When FePd3Ni4 [I4/mmm] is calculated with PBEsol, the elastic constant C44 is 125.0 GPa, the Poisson's ratio (Hill average) is 0.311, the longitudinal speed of sound in a polycrystal is 5.678 km/s, the transverse speed of sound in a polycrystal is 2.973 km/s and the elastic Debye temperature is 430.0 K.
We ran PET-OMat-S (machine-learned potential) on FePt₆Cu [P4/mmm, no. 123] and found that its elastic constant C44 is 95.82 GPa, its Poisson's ratio (Hill average) is 0.337, its longitudinal speed of sound in a polycrystal is 4.023 km/s, its transverse speed of sound in a polycrystal is 1.996 km/s and its elastic Debye temperature is 271.9 K.
When In₄GaSb₄As [I4̄m2, no. 119] is calculated with r²SCAN, the elastic constant C44 is 32.04 GPa, the Poisson's ratio (Hill average) is 0.281, the Vickers hardness (empirical estimate) is 3.759 GPa, the longitudinal speed of sound in a polycrystal is 3.832 km/s, the transverse speed of sound in a polycrystal is 2.116 km/s and the elastic Debye temperature is 219.8 K.
When Zr2V4TaMoGe4 [I4mm] (on the lattice of Zr2Ti4TaMoGe4) is calculated with PET-OMAD-S (machine-learned potential), the elastic constant C44 is 66.47 GPa, the Poisson's ratio (Hill average) is 0.361, the longitudinal speed of sound in a polycrystal is 4.819 km/s, the transverse speed of sound in a polycrystal is 2.245 km/s and the elastic Debye temperature is 295.9 K.
We ran PET-MAD-S 1.6 (machine-learned potential) on NaLiRaSnS4 [I-4] and found that its elastic constant C44 is 18.60 GPa, its Poisson's ratio (Hill average) is 0.291, its longitudinal speed of sound in a polycrystal is 3.783 km/s, its transverse speed of sound in a polycrystal is 2.055 km/s and its elastic Debye temperature is 229.2 K.
We ran PET-MAD-S 1.6 (machine-learned potential) on WMo₄Al₃ [I4/mcm, no. 140] and found that its elastic constant C44 is 94.05 GPa, its Poisson's ratio (Hill average) is 0.262, its longitudinal speed of sound in a polycrystal is 6.251 km/s, its transverse speed of sound in a polycrystal is 3.549 km/s and its elastic Debye temperature is 473.1 K.
We ran r²SCAN+D3(BJ) on InSe [P63/mmc] (started as wurtzite) and found that its elastic constant C44 is 20.09 GPa and its energy relative to the P63/mmc structure is 231.8 meV/atom.
When BaNiO₂ [P3₁21, no. 152] is calculated with rigid-ion Morse (force field), the elastic constant C44 is 33.88 GPa, the Poisson's ratio (Hill average) is 0.335, the longitudinal speed of sound in a polycrystal is 4.500 km/s, the transverse speed of sound in a polycrystal is 2.244 km/s and the elastic Debye temperature is 290.0 K.
When B₃Al₅As₃Bi₅ [R3m, no. 160] is calculated with PET-MAD-S 1.6 (machine-learned potential), the elastic constant C44 is 32.01 GPa, the Poisson's ratio (Hill average) is 0.259, the longitudinal speed of sound in a polycrystal is 4.121 km/s, the transverse speed of sound in a polycrystal is 2.349 km/s and the elastic Debye temperature is 267.8 K.
When Zr₆InSi [P6̄m2, no. 187] is calculated with PET-OMAD-S (machine-learned potential), the elastic constant C44 is 47.38 GPa, the Poisson's ratio (Hill average) is 0.365, the longitudinal speed of sound in a polycrystal is 4.654 km/s, the transverse speed of sound in a polycrystal is 2.146 km/s and the elastic Debye temperature is 263.2 K.
When CsCl-type CdLa [Pm3̄m, no. 221] is calculated with r²SCAN, the elastic constant C44 is 32.39 GPa, the Poisson's ratio (Hill average) is 0.317, the longitudinal speed of sound in a polycrystal is 3.238 km/s, the transverse speed of sound in a polycrystal is 1.676 km/s and the elastic Debye temperature is 179.0 K.
We ran PET-OMat-S (machine-learned potential) on MnCu₃Te₄ [P4̄3m, no. 215] and found that its elastic constant C44 is 10.98 GPa, its Poisson's ratio (Hill average) is 0.276, its longitudinal speed of sound in a polycrystal is 2.293 km/s, its transverse speed of sound in a polycrystal is 1.276 km/s and its elastic Debye temperature is 142.9 K.
We ran EAM (force field) on FePt₃Pd₁₂ [P4/mmm, no. 123] and found that its elastic constant C44 is 84.81 GPa, its Poisson's ratio (Hill average) is 0.375, its longitudinal speed of sound in a polycrystal is 4.669 km/s, its transverse speed of sound in a polycrystal is 2.090 km/s and its elastic Debye temperature is 288.0 K.
When HgInSbSe [R3m, no. 160] is calculated with SevenNet-l3i5 (machine-learned potential), the elastic constant C44 is 12.16 GPa, the Poisson's ratio (Hill average) is 0.351, the longitudinal speed of sound in a polycrystal is 2.994 km/s, the transverse speed of sound in a polycrystal is 1.433 km/s and the elastic Debye temperature is 148.1 K.
We ran PET-OMat-S (machine-learned potential) on MgMnSi [P4/nmm, no. 129] and found that its elastic constant C44 is 50.11 GPa, its Poisson's ratio (Hill average) is 0.263, its longitudinal speed of sound in a polycrystal is 6.441 km/s, its transverse speed of sound in a polycrystal is 3.653 km/s and its elastic Debye temperature is 485.0 K.
When Mg₂Zn₃S₂Te₃ [R3m, no. 160] is calculated with PET-MAD-S 1.6 (machine-learned potential), the elastic constant C44 is 12.57 GPa, the Poisson's ratio (Hill average) is 0.335, the longitudinal speed of sound in a polycrystal is 4.099 km/s, the transverse speed of sound in a polycrystal is 2.044 km/s and the elastic Debye temperature is 229.3 K.
When SrCaS4 [P4/nbm] is calculated with PET-OMAD-S (machine-learned potential), the elastic constant C44 is 31.70 GPa, the Poisson's ratio (Hill average) is 0.249, the longitudinal speed of sound in a polycrystal is 5.527 km/s, the transverse speed of sound in a polycrystal is 3.196 km/s and the elastic Debye temperature is 379.8 K.
When TiVInC [P6₃mc, no. 186] is calculated with SevenNet-0 (machine-learned potential), the elastic constant C44 is 53.21 GPa, the Poisson's ratio (Hill average) is 0.331, the longitudinal speed of sound in a polycrystal is 5.597 km/s, the transverse speed of sound in a polycrystal is 2.815 km/s and the elastic Debye temperature is 388.7 K.
When PaAsSe [P4/nmm] is calculated with MACE-MPA-0 (machine-learned potential), the elastic constant C44 is 52.16 GPa, the Poisson's ratio (Hill average) is 0.297, the longitudinal speed of sound in a polycrystal is 3.992 km/s, the transverse speed of sound in a polycrystal is 2.145 km/s and the elastic Debye temperature is 253.2 K.
We ran MACE-MPA-0 (machine-learned potential) on Na₂ZrSO₆ [R3̄, no. 148] and found that its elastic constant C44 is 83.73 GPa, its Poisson's ratio (Hill average) is 0.278, its longitudinal speed of sound in a polycrystal is 8.125 km/s, its transverse speed of sound in a polycrystal is 4.508 km/s and its elastic Debye temperature is 678.3 K.
When BeSc₂SiN₄ [I4̄2m, no. 121] is calculated with PET-OMat-S (machine-learned potential), the elastic constant C44 is 35.72 GPa, the Poisson's ratio (Hill average) is 0.384, the longitudinal speed of sound in a polycrystal is 7.840 km/s, the transverse speed of sound in a polycrystal is 3.409 km/s and the elastic Debye temperature is 507.4 K.
When HfZrCSi [R3m] is calculated with SevenNet-l3i5 (machine-learned potential), the elastic constant C44 is 90.14 GPa, the Poisson's ratio (Hill average) is 0.284, the longitudinal speed of sound in a polycrystal is 5.764 km/s, the transverse speed of sound in a polycrystal is 3.167 km/s and the elastic Debye temperature is 416.9 K.
We ran HSE06 on RhIn₂ [Fm3̄m, no. 225] and found that its elastic constant C44 is 31.56 GPa, its Poisson's ratio (Hill average) is 0.362, its longitudinal speed of sound in a polycrystal is 4.110 km/s, its transverse speed of sound in a polycrystal is 1.909 km/s and its elastic Debye temperature is 232.0 K.
We ran MACE-MPA-0 (machine-learned potential) on Sc₄ZrFe₅ [P4/mmm, no. 123] and found that its elastic constant C44 is 38.67 GPa, its Poisson's ratio (Hill average) is 0.328, its longitudinal speed of sound in a polycrystal is 5.543 km/s, its transverse speed of sound in a polycrystal is 2.803 km/s and its elastic Debye temperature is 373.6 K.
When Pt4Cu2InGa [P4/mmm] is calculated with PET-MAD-S 1.6 (machine-learned potential), the elastic constant C44 is 71.34 GPa, the Poisson's ratio (Hill average) is 0.346, the longitudinal speed of sound in a polycrystal is 4.031 km/s, the transverse speed of sound in a polycrystal is 1.957 km/s and the elastic Debye temperature is 267.2 K.
When Sc₂Hf₂CoIrCu₂ [P4̄m2, no. 115] is calculated with PET-OMat-S (machine-learned potential), the elastic constant C44 is 59.44 GPa, the Poisson's ratio (Hill average) is 0.343, the longitudinal speed of sound in a polycrystal is 4.363 km/s, the transverse speed of sound in a polycrystal is 2.132 km/s and the elastic Debye temperature is 279.0 K.
We ran r²SCAN on CsOsF₆ [R3̄m, no. 166] and found that its elastic constant C44 is 1.55 GPa and its largest spin moment on one atom is 2.286 μB.
We ran PBEsol on InN [P4₂/mnm, no. 136] and found that its elastic constant C44 is 42.73 GPa, its Poisson's ratio (Hill average) is 0.340, its Vickers hardness (empirical estimate) is 6.752 GPa, its longitudinal speed of sound in a polycrystal is 5.294 km/s, its transverse speed of sound in a polycrystal is 2.604 km/s and its elastic Debye temperature is 343.9 K. In experiments on InN (P63mc), the nanoindentation hardness is 8.8 GPa (295 K, nanoindentation on the basal faces) and the Debye temperature is 660 K (298 K).
When Sc₂CuAl₃ [P3m1, no. 156] is calculated with PET-OMAD-S (machine-learned potential), the elastic constant C44 is 67.44 GPa, the Poisson's ratio (Hill average) is 0.221, the longitudinal speed of sound in a polycrystal is 6.464 km/s, the transverse speed of sound in a polycrystal is 3.870 km/s and the elastic Debye temperature is 491.8 K.
When CsGeO₆Br [P312, no. 149] (keeping the CsGeO₆I lattice) is calculated with PBEsol, the elastic constant C44 is 13.76 GPa, the Poisson's ratio (Hill average) is 0.248, the longitudinal speed of sound in a polycrystal is 4.377 km/s, the transverse speed of sound in a polycrystal is 2.533 km/s and the elastic Debye temperature is 327.1 K.
We ran PBEsol on LuCu₆N₈ [Fm3̄m, no. 225] (keeping the LuCu₆O₈ lattice) and found that its elastic constant C44 is 34.88 GPa, its largest spin moment on one atom is 0.265 μB, its Poisson's ratio (Hill average) is 0.401, its longitudinal speed of sound in a polycrystal is 5.378 km/s, its transverse speed of sound in a polycrystal is 2.190 km/s and its elastic Debye temperature is 315.6 K.
When ordered MnSe₀.₂Te₀.₈ [I4̄m2, no. 119] (keeping the Cd₅SeTe₄ lattice) is calculated with MACE-MPA-0 (machine-learned potential), the elastic constant C44 is 20.87 GPa, the Poisson's ratio (Hill average) is 0.304, the longitudinal speed of sound in a polycrystal is 3.763 km/s, the transverse speed of sound in a polycrystal is 1.997 km/s and the elastic Debye temperature is 202.3 K.